Relaxed structures from a DFT study of Cr on Pb's site in PbZrO3 (Pbam)

They can include metastable forms and reference structures, such as a clean host or a free molecule. Learned potentials proposed many of the starting structures, and made any amorphous part.

A periodic cell (CrO96Pb31Zr32, charge +1, atomic moments summing to 2.7 μB), relaxed in r2SCAN:
160
Lattice="0 11.8259 -8.2202 0 -11.8259 -8.2202 -11.8314 0 -8.2202" pbc="T T T"
O -8.869 0.007 -22.394
O -10.516 -1.828 -20.578
Pb -10.691 1.519 -20.582
O -10.18 4.121 -20.546
O -5.979 -0.033 -18.884
O -8.927 0.049 -18.643
Zr -10.402 -7.424 -18.459
Zr -10.301 -1.468 -18.533
Zr -7.466 1.475 -18.497
Zr -10.421 4.455 -18.506
O -9.034 -3.057 -18.254
O -11.639 2.8 -18.298
O -5.694 2.798 -18.278
O -8.67 3.134 -18.267
O -6.067 -2.869 -18.227
Pb -10.078 -4.393 -16.474
Pb -7.136 -1.514 -16.458
O -10.668 -1.158 -16.458
Pb -10.633 1.53 -16.474
Pb -7.619 -7.4 -16.425
O -10.019 -7.015 -16.437
O -7.708 -4.781 -16.445
O -4.765 -1.118 -16.449
O -7.097 1.177 -16.445
Pb -4.717 1.508 -16.418
Pb -7.666 4.39 -16.446
O -10.065 4.761 -16.442
O -7.701 7.008 -16.432
Pb -10.085 7.396 -16.408
O -2.769 3.076 -14.672
O -9.077 8.783 -14.682
O -8.645 -8.665 -14.56
O -9.099 -3.105 -14.614
O -3.151 -3.077 -14.649
O -6.134 -2.788 -14.621
O -11.635 2.801 -14.598
O -5.734 2.825 -14.575
O -8.702 3.097 -14.627
O -11.672 -8.971 -14.451
Zr -1.458 1.485 -14.45
Zr -7.485 -10.341 -14.392
Zr -10.406 -7.433 -14.421
Zr -4.502 -7.379 -14.385
Zr -7.336 -4.442 -14.382
Zr -10.29 -1.444 -14.416
Zr -4.365 -1.422 -14.402
Zr -7.46 1.487 -14.383
Zr -4.494 4.449 -14.395
Zr -10.403 4.45 -14.381
Zr -7.346 7.381 -14.392
Zr -10.319 10.418 -14.412
O -8.874 0.006 -14.291
O -2.928 0.01 -14.346
O -11.764 -5.854 -14.229
O -5.914 -5.898 -14.244
O -5.887 5.947 -14.23
O -8.878 -5.883 -13.979
O -2.965 -5.892 -14.015
O -5.932 0.007 -14.041
O -8.908 5.944 -14.015
O -2.934 5.899 -14.006
O -0.039 -0.016 -13.929
Pb -7.059 -1.471 -12.45
Pb -7.729 -7.406 -12.351
Pb -1.81 -7.317 -12.364
Pb -10.058 -4.549 -12.447
Pb -4.117 -4.441 -12.357
Pb -10.665 1.538 -12.412
Pb -10.043 7.375 -12.353
Pb -4.136 7.387 -12.41
Pb -7.129 10.4 -12.381
Pb -4.816 -10.324 -12.344
O -7.252 -9.973 -12.327
O -4.281 -7.722 -12.326
O -7.524 -4.057 -12.324
O -1.608 -4.094 -12.349
O -4.639 -1.793 -12.342
O -10.467 -1.718 -12.315
Pb -1.175 -1.424 -12.338
Pb -4.795 1.545 -12.28
O -7.332 1.769 -12.302
O -1.406 1.816 -12.347
O -10.229 4.05 -12.318
O -4.263 4.054 -12.339
Pb -1.788 4.368 -12.329
O -7.565 7.765 -12.341
O -4.584 9.987 -12.335
Pb -7.722 4.433 -12.243
O -3.001 -5.86 -10.667
O -8.949 5.952 -10.671
O -8.945 -5.832 -10.636
O -6.112 -0.098 -10.569
O -0.078 -0.044 -10.633
O -3.018 5.963 -10.64
O -3.054 -11.745 -10.377
O -0.068 -6.017 -10.402
O -5.95 -5.936 -10.405
O -3.079 0.087 -10.417
O -6.003 5.843 -10.44
O -0.065 5.87 -10.43
Zr -1.649 -10.331 -10.331
Zr -4.509 -7.363 -10.28
Zr -7.345 -4.451 -10.285
Zr -1.415 -4.457 -10.293
Zr -10.34 -1.589 -10.317
Zr -4.421 -1.465 -10.285
Zr -1.567 1.468 -10.302
Zr -4.501 4.459 -10.286
Zr -7.356 7.389 -10.298
Zr -1.448 7.368 -10.298
Zr -4.416 10.349 -10.298
Zr -7.526 1.467 -10.232
O -9.287 0.348 -10.079
O -5.695 2.758 -10.11
O -2.744 3.147 -10.066
O -8.552 3.251 -10.099
O -2.712 -8.652 -10.021
O -3.116 -3.038 -10.034
O -0.152 -2.863 -10.043
O -11.414 2.592 -10.008
O -3.089 8.805 -9.976
O -8.937 -2.953 -9.921
O -6.033 -2.902 -9.934
O -0.097 8.953 -9.939
Cr -10.982 0.915 -9.062
O -0.98 -10.658 -8.283
Pb -4.196 -4.355 -8.264
Pb -7.141 -1.541 -8.26
Pb -1.22 -1.52 -8.29
Pb -1.743 -7.411 -8.189
O -4.129 -7.042 -8.221
O -1.765 -4.747 -8.222
O -4.721 -1.1 -8.219
O -10.734 -0.873 -8.224
O -7.096 1.231 -8.199
O -1.212 1.167 -8.231
Pb -4.72 1.532 -8.233
Pb -1.746 4.404 -8.235
O -4.158 4.74 -8.23
O -1.792 7.035 -8.231
Pb -4.17 7.458 -8.24
Pb -1.303 10.271 -8.232
O -0.176 9.019 -6.503
O -3.182 -3.107 -6.372
O -6.121 -2.809 -6.43
O -5.72 2.818 -6.355
O -2.769 3.108 -6.385
O -0.275 -2.74 -6.303
Zr -1.427 -4.479 -6.177
Zr -4.41 -1.458 -6.179
Zr -1.548 1.478 -6.19
Zr -1.414 7.399 -6.183
O -2.903 -0.064 -5.975
O -0.006 5.92 -6.037
O -5.932 0.01 -5.776
O -0.007 0.012 -5.838
Pb -1.255 -1.513 -4.379
O -1.649 -4.04 -4.111
O -1.307 1.813 -4.097
O -0.041 0.018 -2.241

A periodic cell (CrO96Pb31Zr32, charge +3, atomic moments summing to 0.9 μB), relaxed in r2SCAN:
160
Lattice="0 11.8259 -8.2202 0 -11.8259 -8.2202 -11.8314 0 -8.2202" pbc="T T T"
Zr -10.303 -1.385 -22.631
O -8.809 -0.061 -22.282
O -10.537 -1.87 -20.554
O -10.204 4.2 -20.567
Pb -10.622 1.403 -20.46
O -11.796 0.032 -18.91
O -5.917 0.011 -18.878
O -8.88 -0.01 -18.731
Zr -10.489 -7.181 -18.591
O -11.814 5.958 -18.645
Zr -10.307 -1.483 -18.482
Zr -7.447 1.437 -18.474
Zr -10.434 4.474 -18.49
O -9.091 -3.116 -18.268
O -6.111 -2.807 -18.307
O -11.652 2.818 -18.323
O -8.684 3.091 -18.35
O -5.76 2.832 -18.244
Cr -11.108 -9.455 -16.505
O -10.291 -7.744 -16.533
O -7.548 -4.606 -16.46
Pb -7.141 -1.595 -16.466
Pb -4.716 1.496 -16.463
Pb -10.625 1.565 -16.459
Pb -7.736 4.409 -16.475
Pb -10.099 7.547 -16.478
O -10.557 10.392 -16.451
O -10.64 -1.114 -16.449
O -4.786 -1.132 -16.437
O -7.132 1.158 -16.424
O -10.134 4.639 -16.422
O -7.682 7.24 -16.436
Pb -10.038 -4.322 -16.335
Pb -7.49 -7.221 -16.137
O -11.569 -9.04 -14.75
O -9.012 -3.035 -14.68
O -3.111 -3.039 -14.696
O -8.948 -5.895 -14.575
O -6.081 -2.826 -14.564
O -8.628 3.138 -14.578
O -2.73 3.111 -14.586
O -11.579 2.748 -14.543
O -5.666 2.745 -14.529
O -9.127 8.69 -14.477
O -8.569 -8.631 -14.428
Zr -4.477 -7.394 -14.39
O -6.078 -6.064 -14.412
Zr -7.347 -4.413 -14.372
Zr -10.323 -1.457 -14.379
Zr -4.37 -1.478 -14.401
Zr -7.47 1.456 -14.355
Zr -1.497 1.461 -14.375
Zr -10.436 4.467 -14.376
Zr -4.496 4.455 -14.384
Zr -7.35 7.38 -14.38
Zr -10.38 -7.33 -14.33
O -3.012 0.102 -14.32
O -8.931 0.039 -14.173
O -5.989 5.845 -14.225
O -8.884 5.88 -14.108
O -3.035 -5.879 -13.995
O -5.942 0.002 -13.958
O -0.012 -0.022 -14.008
O -3.004 5.923 -14.023
Pb -4.61 1.498 -12.581
Pb -7.641 4.464 -12.518
Pb -10.07 7.589 -12.508
Pb -4.783 -10.37 -12.362
O -7.633 -4.212 -12.353
Pb -7.06 -1.547 -12.353
Pb -10.626 1.455 -12.446
O -1.335 1.841 -12.367
Pb -1.822 4.47 -12.36
Pb -7.123 10.411 -12.361
O -7.197 -9.966 -12.331
O -4.361 -7.736 -12.345
Pb -7.674 -7.603 -12.262
Pb -1.842 -7.344 -12.328
Pb -4.136 -4.453 -12.277
O -1.702 -4.052 -12.328
O -10.547 -1.886 -12.336
O -4.518 -1.81 -12.339
Pb -1.165 -1.498 -12.324
O -7.382 1.927 -12.282
O -10.142 4.037 -12.276
O -4.308 4.065 -12.334
Pb -4.142 7.386 -12.267
O -7.64 7.643 -12.324
O -4.496 10.045 -12.33
Pb -10.099 -4.311 -12.089
O -2.983 -5.912 -10.687
O -5.838 0.032 -10.705
O -2.957 5.89 -10.667
O -8.775 -0.042 -10.556
O -8.883 -5.917 -10.451
O -0.089 -5.885 -10.451
O -5.825 6.006 -10.456
O -5.889 -5.896 -10.388
O -2.881 -0.072 -10.393
Zr -4.498 -7.403 -10.282
Zr -7.332 -4.485 -10.28
Zr -1.488 -4.38 -10.265
Zr -4.349 -1.478 -10.286
Zr -10.275 -1.352 -10.271
Zr -7.243 1.304 -10.318
Zr -1.543 1.472 -10.296
Zr -4.547 4.421 -10.288
O -8.783 5.69 -10.324
Zr -7.339 7.369 -10.291
Zr -1.457 7.359 -10.274
Zr -4.398 10.358 -10.281
O -9.162 -3.143 -10.196
O -2.751 -8.722 -10.082
O -6.166 -2.767 -10.138
O -0.245 9.013 -10.081
O -3.215 -3.143 -10.02
O -0.248 -2.769 -10.045
O -11.529 2.773 -10.049
O -5.943 2.95 -9.97
O -2.839 3.047 -10.039
O -3.177 8.712 -10.04
O -0.932 -10.376 -8.262
O -9.929 1.343 -8.276
Pb -1.779 4.378 -8.279
Pb -1.816 -7.338 -8.191
O -4.152 -7.07 -8.216
O -1.843 -4.807 -8.235
Pb -4.208 -4.381 -8.169
Pb -7.109 -1.596 -8.206
Pb -1.224 -1.476 -8.175
O -4.783 -1.171 -8.235
O -7.077 1.071 -8.228
O -1.154 1.19 -8.233
O -4.149 4.779 -8.239
O -1.786 7.036 -8.221
Pb -4.206 7.425 -8.246
Pb -1.151 10.223 -8.242
Pb -4.66 1.518 -8.147
O -3.106 -3.055 -6.452
O -0.114 -2.905 -6.497
O -5.723 2.798 -6.452
O -2.768 3.111 -6.427
O -0.197 8.976 -6.375
O -6.099 -2.825 -6.341
Zr -1.429 -4.439 -6.172
Zr -7.494 1.455 -6.222
Zr -1.534 1.471 -6.165
Zr -1.457 7.381 -6.169
O -0.09 -6.011 -6.136
Zr -4.375 -1.464 -6.15
O -3.015 0.067 -6.125
O -0.06 5.876 -5.966
O -0.055 -0.055 -5.814
O -5.925 0.015 -5.774
O -1.614 -4.106 -4.13
O -1.329 1.824 -4.113
Pb -1.165 -1.516 -4.028
O -0.022 -0.042 -2.445
O -2.937 0.002 -2.073
Zr -1.543 1.455 -2.114

A periodic cell (CrO48Pb15Zr16, charge +1, atomic moments summing to 2.7 μB), relaxed in r2SCAN:
80
Lattice="-5.9157 0 8.2202 5.9157 0 8.2202 0 11.8259 0" pbc="T T T"
O -0.043 8.904 1.701
O 0.437 2.579 1.802
Zr 1.437 4.403 2.013
Zr -1.42 7.345 2.073
O -0.095 5.772 2.155
O -0.073 11.802 2.212
O -1.306 1.814 4.07
O 1.649 4.066 4.085
O -1.614 7.769 4.096
O 1.391 10.121 4.091
Pb 1.191 1.551 4.2
Pb -1.799 4.447 4.165
Pb 1.811 7.278 4.205
Pb -1.231 10.325 4.395
O 0.015 0.03 5.842
O -2.938 5.945 5.771
O 2.981 5.912 5.783
O -2.871 11.749 5.933
O 0.046 5.943 5.976
O 3.009 11.823 6.144
Zr -1.556 1.48 6.16
Zr 4.46 1.488 6.225
Zr 1.457 4.434 6.159
Zr -1.407 7.367 6.168
Zr -4.406 10.425 6.195
Zr 1.574 10.393 6.185
O 0.195 2.824 6.299
O -2.741 3.139 6.294
O -0.244 9.083 6.295
O 3.127 3.052 6.43
O -3.18 8.749 6.366
O 2.774 8.741 6.413
O -1.201 1.27 8.191
Pb 1.195 1.498 8.2
Pb -1.691 4.404 8.201
Pb 4.183 4.429 8.181
O -4.092 4.777 8.2
O 1.779 4.754 8.207
O -1.758 7.03 8.198
O 4.156 7.043 8.214
Pb -4.167 7.361 8.172
O 1.179 10.688 8.216
O -4.788 10.945 8.215
O 4.95 1.194 8.268
Pb 1.777 7.463 8.289
Pb 4.613 10.239 8.254
Pb -1.195 10.3 8.305
Cr -5.067 0.903 9.076
O -2.977 8.891 9.944
O 3.22 3.187 10.02
O -0.061 8.87 9.953
O 2.894 8.867 9.966
O -3.382 0.358 10.08
O 0.232 2.751 10.13
O -2.617 3.274 10.101
Zr -1.613 1.466 10.238
Zr 4.265 1.492 10.31
Zr 1.421 4.465 10.264
Zr -1.426 7.368 10.286
Zr -4.411 10.225 10.308
Zr 1.501 10.342 10.297
O 2.794 0.137 10.352
O -0.121 5.789 10.385
O -0.245 11.68 10.513
O -3.069 6.008 10.631
O 2.867 6.026 10.582
Pb -1.765 4.355 12.225
Pb 1.077 1.59 12.312
O -1.462 1.734 12.3
O 1.685 4.127 12.3
O -1.597 7.741 12.328
O 1.289 10.025 12.332
Pb 1.784 7.377 12.433
Pb -1.169 10.394 12.426
O -0.019 11.823 13.945
O 0.133 2.882 14.345
O 0.108 6.004 14.286
Zr 1.43 4.405 14.392
Zr -1.397 7.379 14.381
O -0.194 9.043 14.673

A periodic cell (CrO48Pb15Zr16, charge +4), relaxed in HSE06 with forces of up to 0.24 eV/Å left:
80
Lattice="-5.9157 0 8.2202 5.9157 0 8.2202 0 11.8259 0" pbc="T T T"
O 0.604 2.426 1.328
O -0.031 8.916 1.625
O -0.088 5.728 2.145
Zr -1.332 7.334 2.075
Zr 1.437 10.403 2.236
O -0.172 11.729 2.445
O -1.304 1.876 4.104
O 1.595 4.138 4.076
Pb -1.72 4.315 4.07
O -1.65 7.715 4.097
O 1.422 9.967 4.12
Pb 1.856 7.315 4.228
Pb 1.133 1.431 4.313
Pb -1.367 10.337 4.332
O -3.061 6.068 5.85
O -0.076 11.794 5.784
O 2.759 0.095 5.901
O 2.893 6.011 5.919
O -2.957 11.811 5.879
Zr 4.243 1.315 5.995
O -0.043 5.835 6.046
Zr 1.449 4.422 6.134
Zr -1.609 1.456 6.193
Zr -4.315 4.564 6.186
Zr -1.385 7.336 6.179
Zr 1.453 10.297 6.228
O 0.283 2.733 6.303
O 3.311 3.124 6.28
O -2.631 3.219 6.262
O -0.167 8.975 6.348
O 2.914 8.862 6.506
O -3.059 8.983 6.596
O -4.668 0.132 8.213
O 4.695 1.152 8.218
O -1.243 1.293 8.218
Cr -5.481 1.519 8.215
Pb 1.152 1.523 8.215
Pb -1.631 4.355 8.217
Pb 4.153 4.456 8.214
O 1.803 4.619 8.218
O -4.011 4.734 8.218
O -1.679 7.084 8.218
O 4.203 7.069 8.218
Pb 1.858 7.326 8.22
Pb -4.166 7.58 8.217
Pb 4.424 9.967 8.219
Pb -1.477 10.148 8.218
O 1.266 10.709 8.217
O -3.058 8.986 9.836
O 2.915 8.864 9.925
O 0.286 2.731 10.133
O -0.165 8.972 10.084
Zr -1.609 1.457 10.241
O 3.314 3.127 10.157
O -2.627 3.224 10.174
Zr -4.315 4.567 10.249
Zr 1.452 10.297 10.206
Zr 1.45 4.423 10.3
Zr -1.385 7.336 10.257
Zr 4.243 1.314 10.439
O -0.045 5.832 10.388
O 2.759 0.095 10.53
O 2.889 6.016 10.518
O -3.063 6.072 10.586
O -2.961 11.816 10.558
O -0.077 11.795 10.65
Pb 1.133 1.435 12.118
Pb -1.365 10.338 12.105
Pb 1.855 7.314 12.215
O -1.303 1.878 12.331
O -1.649 7.713 12.338
O 1.421 9.968 12.313
O 1.595 4.138 12.359
Pb -1.72 4.317 12.363
O -0.176 11.725 13.988
Zr 1.437 10.403 14.198
O -0.085 5.73 14.291
Zr -1.331 7.334 14.361
O -0.03 8.915 14.811
O 0.595 2.427 15.101

A periodic cell (CrO48Pb15Zr16, charge +3, net moment 1 μB), relaxed in HSE06:
80
Lattice="-5.9157 0 8.2202 5.9157 0 8.2202 0 11.8259 0" pbc="T T T"
O 0.311 2.76 1.747
Zr -1.423 7.33 2.006
O -0.172 8.988 2
O -0.027 5.822 2.052
O 0.038 11.819 2.449
Pb 1.368 1.373 3.842
Pb -1.73 4.324 3.775
O 1.709 4.339 4.046
Pb 1.749 7.661 4.009
Pb -1.114 10.162 3.999
O -1.379 1.881 4.092
O -1.693 7.436 4.076
O 1.378 9.994 4.065
O 0.144 0 5.736
O -2.823 11.776 5.933
O 3.05 11.758 6.029
Zr -1.279 1.244 6.07
Zr 1.375 4.446 6.088
Zr -1.421 7.306 6.109
O -3.195 8.665 6.136
Zr 1.599 10.338 6.124
Zr -4.31 10.454 6.125
O 3.181 3.04 6.192
O 0.071 5.96 6.208
O 2.718 8.643 6.15
O -0.207 8.995 6.172
O 0.089 2.884 6.266
O -2.857 5.692 6.361
O 2.96 5.87 6.427
Pb 4.003 4.447 8.035
O -4.319 3.989 8.141
Pb 1.811 7.385 8.055
Pb -1.133 9.989 8.135
O -4.161 1.251 8.155
O -1.176 1.348 8.154
O 4.921 1.522 8.193
Pb 1.242 1.803 8.191
Cr -5.222 2.351 8.172
O 1.635 4.236 8.21
Pb -4.094 7.635 8.168
O -1.645 7.59 8.171
O 4.275 7.583 8.186
Pb 4.793 10.004 8.156
O -4.615 10.197 8.178
O 1.248 10.355 8.155
Pb -1.603 4.516 8.45
O -2.95 5.863 9.883
O -0.127 5.751 10.123
Zr -1.504 1.407 10.163
O 0.267 2.747 10.171
O 3.22 3.082 10.202
Zr -4.421 4.523 10.246
O 2.968 5.86 10.18
O -3.153 8.704 10.208
O -0.14 8.941 10.176
Zr -4.341 10.403 10.218
Zr 1.566 10.361 10.191
O 2.978 0.017 10.264
Zr 4.399 1.404 10.287
O -2.627 3.132 10.295
Zr 1.439 4.46 10.277
Zr -1.407 7.374 10.255
O 2.799 8.736 10.257
O -2.965 0.037 10.554
O 0.026 11.807 10.59
Pb 1.182 1.427 12.159
O -1.239 1.799 12.326
Pb -1.776 4.123 12.292
O -1.761 7.357 12.27
Pb 1.802 7.742 12.256
O 1.391 10.049 12.287
Pb -1.08 10.348 12.32
O 1.744 4.207 12.373
O 0.037 11.785 13.972
Zr -1.485 1.381 14.33
Zr 1.384 4.635 14.327
Zr -1.451 7.378 14.296
O -0.02 5.925 14.389
O -0.229 9 14.377
O 0.294 2.797 14.633

A periodic cell (CrO48Pb15Zr16, charge +2, net moment 2 μB), relaxed in HSE06 with forces of up to 0.10 eV/Å left:
80
Lattice="-5.9157 0 8.2202 5.9157 0 8.2202 0 11.8259 0" pbc="T T T"
O 0.418 2.473 1.439
O -0.063 8.924 1.634
O -0.111 5.733 2.119
Zr -1.372 7.343 2.058
Zr 1.483 10.451 2.12
O -0.151 11.729 2.512
O -1.267 1.9 4.096
O 1.537 4.117 4.067
Pb -1.775 4.346 4.133
Pb 1.837 7.322 4.142
O -1.665 7.687 4.097
O 1.408 10.024 4.088
Pb -1.281 10.396 4.245
Pb 1.159 1.436 4.261
O -0.052 11.793 5.786
O -2.937 0.014 5.875
O -3.088 5.999 5.854
O 2.849 6.016 5.871
O 2.838 0.087 5.975
Zr 4.317 1.403 6.076
Zr 1.422 4.441 6.136
O -0.096 5.828 6.052
Zr -1.57 1.477 6.18
Zr -4.424 4.444 6.208
Zr -1.431 7.361 6.172
Zr 1.508 10.315 6.176
O 0.267 2.742 6.334
O 3.244 3.145 6.267
O -2.66 3.194 6.265
O -0.151 8.958 6.366
O 2.898 8.842 6.491
O -3.09 8.913 6.545
O 4.664 1.138 8.217
O -1.231 1.242 8.218
Cr -5.367 1.441 8.217
Pb 1.177 1.52 8.216
Pb -1.681 4.43 8.216
Pb 4.145 4.42 8.216
O 1.777 4.636 8.217
O -4.045 4.719 8.218
O 4.153 7.018 8.217
O -1.721 7.051 8.218
Pb 1.828 7.394 8.22
Pb -4.169 7.532 8.218
Pb 4.544 10.107 8.219
Pb -1.282 10.2 8.218
O 1.205 10.679 8.216
O -4.738 11.554 8.217
O 2.901 8.846 9.939
O -3.087 8.916 9.888
O 0.272 2.739 10.102
O -0.148 8.954 10.066
O -2.656 3.198 10.17
O 3.248 3.15 10.17
Zr -4.424 4.445 10.227
Zr -1.57 1.478 10.255
Zr 1.423 4.443 10.297
Zr -1.431 7.361 10.263
Zr 1.508 10.315 10.258
Zr 4.316 1.402 10.357
O -0.1 5.824 10.382
O 2.837 0.089 10.454
O -2.94 0.018 10.564
O -3.09 6.001 10.583
O 2.844 6.022 10.563
O -0.054 11.792 10.649
Pb 1.158 1.44 12.169
Pb -1.281 10.397 12.193
O -1.264 1.903 12.339
Pb -1.775 4.351 12.299
Pb 1.836 7.32 12.301
O -1.665 7.686 12.337
O 1.411 10.025 12.345
O 1.539 4.118 12.367
O -0.152 11.726 13.922
O -0.108 5.735 14.314
Zr 1.483 10.451 14.313
Zr -1.371 7.343 14.378
O -0.063 8.923 14.8
O 0.415 2.474 14.995

A periodic cell (CrO48Pb15Zr16, charge +1, net moment 3 μB), relaxed in HSE06 with forces of up to 0.16 eV/Å left:
80
Lattice="-5.9157 0 8.2202 5.9157 0 8.2202 0 11.8259 0" pbc="T T T"
O -0.181 9.035 1.78
O 0.14 2.876 2.115
Zr 1.413 4.41 2.051
O 0.091 5.988 2.146
Zr -1.382 7.375 2.06
O -0.025 11.821 2.49
Pb 1.835 7.386 4.014
Pb -1.125 10.4 4.026
Pb 1.046 1.619 4.119
O -1.45 1.718 4.146
O 1.682 4.156 4.141
O -1.604 7.711 4.112
O 1.281 10.057 4.114
Pb -1.796 4.34 4.222
O -3.049 5.991 5.826
O 2.893 6.005 5.884
O -0.24 11.693 5.96
O 2.807 0.118 6.109
Zr 4.257 1.473 6.129
O -0.1 5.814 6.067
Zr 1.513 10.345 6.147
Zr -1.625 1.457 6.2
Zr 1.411 4.476 6.177
Zr -1.417 7.366 6.155
O 0.22 2.773 6.305
O -2.631 3.256 6.333
O -3.38 0.35 6.37
O 3.205 3.159 6.412
O 2.871 8.849 6.444
O -3.006 8.88 6.467
O -0.085 8.889 6.461
Cr -5.063 0.904 7.366
Pb -1.157 10.28 8.122
O 4.953 1.215 8.173
Pb 1.147 1.521 8.225
Pb -1.731 4.379 8.233
Pb 4.136 4.403 8.241
O -4.099 4.75 8.243
O 1.769 4.712 8.235
O -1.755 7.072 8.246
O 4.164 7.092 8.228
Pb 1.823 7.492 8.159
Pb 4.657 10.22 8.193
O 1.186 10.638 8.227
O -4.799 10.947 8.226
O -1.221 1.322 8.251
Pb -4.122 7.369 8.281
O 3.141 3.056 10.018
O 2.785 8.757 10.049
O -3.173 8.767 10.095
Zr 4.454 1.483 10.213
O 0.202 2.821 10.158
O -2.749 3.137 10.166
O -0.234 9.067 10.165
O 3.005 0.01 10.287
Zr -1.569 1.476 10.284
Zr 1.45 4.44 10.283
Zr -1.388 7.353 10.276
Zr -4.399 10.432 10.252
Zr 1.594 10.401 10.257
O 0.038 5.928 10.445
O -2.892 11.773 10.483
O 0.001 0.023 10.569
O 2.969 5.923 10.637
O -2.941 5.951 10.651
Pb -1.2 10.306 12.004
Pb 1.15 1.562 12.231
Pb 1.863 7.271 12.241
Pb -1.836 4.438 12.268
O -1.614 7.732 12.346
O 1.373 10.155 12.349
O -1.31 1.788 12.37
O 1.653 4.083 12.355
O -0.072 11.812 14.243
O -0.074 5.784 14.299
Zr 1.499 10.232 14.344
Zr 1.43 4.403 14.428
Zr -1.404 7.332 14.372
O 0.438 2.583 14.636
O -0.054 8.919 14.719

A periodic cell (CrO48Pb15Zr16, net moment 4 μB), relaxed in HSE06:
80
Lattice="-5.9157 0 8.2202 5.9157 0 8.2202 0 11.8259 0" pbc="T T T"
O -0.158 8.943 1.811
O 0.262 2.755 1.958
Zr 1.44 4.498 2.122
Zr -1.42 7.363 2.074
O -0.049 5.859 2.184
O -0.046 11.756 2.444
Pb 1.133 1.506 4.056
O -1.296 1.819 4.112
O 1.61 4.09 4.131
Pb -1.821 4.373 4.101
Pb 1.857 7.461 4.122
O -1.663 7.687 4.121
O 1.341 9.995 4.123
Pb -1.115 10.374 4.153
O -0.024 11.797 5.825
O -3.004 5.931 5.884
O 2.92 5.921 5.859
O -2.951 0.012 5.958
O -0.052 5.868 6.045
O 2.96 0.015 6.072
Zr -1.548 1.461 6.173
Zr 4.378 1.451 6.165
Zr 1.4 4.463 6.165
Zr -1.414 7.365 6.184
Zr -4.365 10.428 6.171
Zr 1.556 10.385 6.167
O -2.701 3.14 6.279
O 0.197 2.814 6.417
O 3.171 3.102 6.35
O -3.138 8.759 6.373
O 2.782 8.752 6.399
O -0.167 8.976 6.397
O -1.209 1.231 8.227
O 4.821 1.354 8.226
Pb 1.179 1.579 8.226
Cr -5.401 2.544 8.226
O -4.31 4.3 8.227
Pb -1.78 4.272 8.228
Pb 4.049 4.467 8.226
O 1.748 4.691 8.226
O -1.76 7.135 8.226
O 4.129 7.083 8.226
Pb 1.781 7.52 8.229
Pb -4.145 7.658 8.229
Pb -1.146 10.241 8.228
Pb 4.822 10.236 8.23
O -4.663 10.486 8.227
O 1.184 10.624 8.226
O 0.199 2.813 10.037
O 3.173 3.103 10.103
O -3.134 8.764 10.076
O 2.786 8.756 10.05
O -0.165 8.974 10.054
O -2.7 3.142 10.173
Zr -1.548 1.462 10.281
Zr 4.379 1.45 10.288
Zr 1.4 4.464 10.289
Zr -1.415 7.365 10.271
Zr -4.364 10.427 10.284
Zr 1.556 10.385 10.286
O 2.959 0.015 10.379
O -0.055 5.865 10.406
O -2.954 0.016 10.497
O -3.007 5.934 10.568
O 2.917 5.924 10.591
O -0.024 11.796 10.625
O -1.295 1.821 12.342
O 1.61 4.09 12.323
Pb 1.858 7.465 12.342
O -1.664 7.688 12.332
O 1.341 9.996 12.33
Pb -1.114 10.374 12.3
Pb 1.132 1.509 12.399
Pb -1.821 4.376 12.351
O -0.046 11.757 14.008
Zr 1.44 4.499 14.333
O -0.048 5.861 14.268
Zr -1.42 7.364 14.381
O 0.262 2.755 14.494
O -0.16 8.944 14.64

A periodic cell (CrO48Pb15Zr16, charge -1, net moment 5 μB), relaxed in HSE06:
80
Lattice="-5.9157 0 8.2202 5.9157 0 8.2202 0 11.8259 0" pbc="T T T"
O -0.153 8.956 1.81
O 0.265 2.748 1.94
O 0.013 5.869 2.119
Zr -1.386 7.357 2.053
O -0.045 11.753 2.433
Pb 1.121 1.51 4.061
O -1.327 1.789 4.115
O 1.654 4.109 4.085
Pb -1.83 4.412 4.099
Pb 1.877 7.398 4.084
O -1.596 7.694 4.094
O 1.33 9.999 4.107
Pb -1.11 10.372 4.128
O -2.939 5.926 5.764
O 2.967 5.906 5.837
O -0.017 11.792 5.816
O -2.941 0 5.992
O 2.955 -0.001 5.998
O -0.003 5.882 6.038
Zr 1.433 4.443 6.129
Zr 1.56 10.365 6.141
Zr 4.378 1.432 6.153
Zr -1.545 1.458 6.169
Zr -4.44 4.441 6.208
Zr -1.393 7.364 6.153
Zr -4.355 10.399 6.17
O 0.229 2.794 6.348
O -3.129 8.73 6.318
O -2.69 3.148 6.358
O 3.176 3.087 6.352
O 2.795 8.741 6.389
O -0.156 8.977 6.399
O -1.161 1.2 8.217
O 4.638 1.207 8.215
Pb 1.197 1.565 8.211
Cr -5.394 2.336 8.216
Pb -1.692 4.396 8.211
Pb 4.078 4.416 8.213
O 1.745 4.67 8.216
O -3.959 4.963 8.215
O -1.742 7.12 8.213
O 4.152 7.081 8.214
Pb -4.127 7.502 8.216
Pb 1.817 7.5 8.216
Pb -1.123 10.256 8.216
Pb 4.814 10.254 8.217
O -4.676 10.54 8.214
O 1.207 10.642 8.214
O 2.806 8.752 10.033
O -0.144 8.966 10.024
O 0.24 2.785 10.09
O 3.188 3.1 10.086
O -2.679 3.159 10.079
O -3.115 8.744 10.102
Zr -4.445 4.445 10.22
Zr 4.374 1.428 10.275
Zr -1.547 1.452 10.261
Zr 1.427 4.451 10.296
Zr -1.399 7.372 10.276
Zr -4.356 10.393 10.262
Zr 1.558 10.361 10.29
O -2.96 0.017 10.441
O 2.941 0.01 10.431
O -0.026 5.867 10.391
O 2.958 5.911 10.591
O -0.025 11.786 10.612
O -2.951 5.934 10.667
Pb 1.117 1.517 12.346
O -1.325 1.791 12.314
O 1.654 4.108 12.341
Pb -1.828 4.413 12.295
O -1.597 7.692 12.337
O 1.33 9.999 12.322
Pb -1.109 10.372 12.321
Pb 1.878 7.404 12.377
O -0.038 11.756 13.996
O 0.029 5.882 14.309
Zr -1.382 7.352 14.378
O 0.256 2.756 14.493
O -0.163 8.964 14.614
